Simulation summary

## ZnCu2GeTe3S [Cm, No. 8], +3.6% [010] uniaxial strain, lateral dimensions fixed
PET-OMAD-S (machine-learned potential) results
strain energy E_s: 9.163 meV per atom
uniaxial stress (tension positive): 3.216 GPa

## Pt2IrSi3 [P4/mmm]
HSE06 results
V/N: 14 A^3/atom

## CaLaZnIn [Imm2]
r²SCAN results
V/N: 28 A^3/atom

## Pd5In [Cmmm]
HSE06 results
electronic density of states near the Fermi level (within about 0.2 eV): 0.492 states/eV per atom

## ordered Mg0.25Cd0.5Hg0.25Te [Pm, No. 6], under an applied pressure of 6 GPa
GGA-PBEsol results
remark: without LO-TO splitting
top zone-centre optical mode: 299 cm⁻¹

## GaIn5Se3S3 [P3m1, No. 156]
rVV10 results
remark: doubtful: the gap is so narrow that the bands may be crossed or inverted
calculated E_gap: 0.1 eV

## Ni3Sr [R-3m, No. 166]
GGA-PBEsol results
incompressibility: 84 GPa

## NiAs-type titanium monosulphide
vdW-DF3-opt1 results
lowest ω_opt(Γ) (< 0 if imaginary): 250.4 cm⁻¹

## chalcopyrite zinc tin diarsenide [I-42d, No. 122], (001) in-plane biaxial strain of +1%
HSE12s results
V/N: 26 A^3/atom
measured: unstrained ZnSnAs2 (I-42d): volume 25.04 Å³/atom (diffraction)

## Rb2TeS2 [Cmc21, No. 36], (001) in-plane biaxial strain of +3%
LDA results
V/N: 31 A^3/atom

## TaW2B6 [R-3m], -1.5% uniaxial strain along [11-20]
PET-OMAD-S (machine-learned potential) results
V/N: 9 A^3/atom

## MoLaN3 [Pmc21, No. 26]
r²SCAN results
formation energy: -1.1 eV atom⁻¹

## La2ZnSi [Fm-3m], on the lattice of La2AgSi
optB88-vdW results
electronic density of states near the Fermi level (within about 0.2 eV): 0.741 states/eV per atom
mean carrier speed at the Fermi energy: 3.515 10⁵ m/s

## In3Sc6CdMg2 [C2/m, No. 12]
HSE06 results
formation energy: -0.4 eV atom⁻¹

## Pd3Mg2Sb [P-3m1, No. 164]
vdW-DF results
electronic density of states near the Fermi level (within about 0.2 eV): 0.344 states/eV per atom

## YAuZnAl2 [I4mm]
HSE06 results
electronic density of states near the Fermi level (within about 0.2 eV): 0.319 states/eV per atom

## In3Hg2Na3Te8 [P-4, No. 81], under an applied pressure of 1.5 GPa
HSE06 results
remark: without LO-TO splitting
top zone-centre optical mode: 198 cm⁻¹

## AuNi3 [Pm-3m], on the lattice of AuCu3
HSE06 results
calculated E_gap: 0.0 eV

## ordered In0.25Ga0.625Al0.125As [P3m1, No. 156]
r²SCAN results
directionally averaged hole effective mass (harmonic mean): 0.158 m_e

## CBrN [Pmmn, No. 59], under an applied pressure of 8 GPa
PBEsol+D3(BJ) results
V/N: 15 A^3/atom

## CdAlSbS [R3m]
LDA results
lowest ω_opt(Γ) (< 0 if imaginary): 46.87 cm⁻¹

## gamma-CuTi-type AgTi
LDA results
remark: doubtful
mean carrier speed at the Fermi energy: 3.626 10⁵ m/s

## Al2FeMn [P4/mmm, No. 123], (100) in-plane biaxial strain of +1%
PBEsol+DMFT results
maximum PM-phase persistent d-shell moment: 2.296 μ_B
largest instantaneous d-shell magnetic moment: 2.771 μ_B

## YCu6Sb [P4/mmm]
MACE-MPA-0 (machine-learned potential) results
remark: without LO-TO splitting
top zone-centre optical mode: 191 cm⁻¹

## InGaS2 [R3m]
rVV10 results
calculated E_gap: 0.6 eV

## KSrP [R-3m]
GW (G0W0 from r²SCAN) results
calculated E_gap: 1.5 eV

## Pt5Ga [P-1]
r²SCAN results
calculated E_gap: 0.0 eV

## BaLaIr2Ge6 [Amm2], on the lattice of BaSrIr2Ge6
MACE-MPA-0 (machine-learned potential) results
remark: without LO-TO splitting
top zone-centre optical mode: 235 cm⁻¹

## ScMn2Si2 [I4/mmm]
MACE-MPA-0 (machine-learned potential) results
remark: without LO-TO splitting
top zone-centre optical mode: 413 cm⁻¹

## Al3InN3As [Pm, No. 6]
SevenNet-0 (machine-learned potential) results
lowest ω_opt(Γ) (< 0 if imaginary): 73.16 cm⁻¹

## Ag4IClBr2 [I-4]
r²SCAN results
elastic stiffness coefficient c13: 30.87 GPa
elastic stiffness coefficient c33: 32.39 GPa
elastic stiffness coefficient c44: 4.41 GPa
Hill-averaged Poisson ratio: 0.459
longitudinal sound velocity v_l (polycrystalline): 2.636 km/s
S-wave velocity of the polycrystalline material: 0.727 km/s

## ZrSi2-type hafnium digermanide, (010) in-plane biaxial strain of -3%
r²SCAN results
electronic density of states near the Fermi level (within about 0.2 eV): 0.298 states/eV per atom
strain energy E_s: 26.52 meV per atom
mean in-plane stress σ_∥ (positive = tensile): -8.287 GPa